First-principles data

half-Heusler GdPdBi, transition: Néel by r2SCAN+U linear response => mean-field Néel temperature by linear response 26 K, Curie-Weiss temperature by linear response -64 K, magnon bandwidth by linear response 3 meV, magnon speed by linear response 1.5 km/s [observed: Curie-Weiss temperature -49.6 K (from the magnetic susceptibility, on a single crystal)]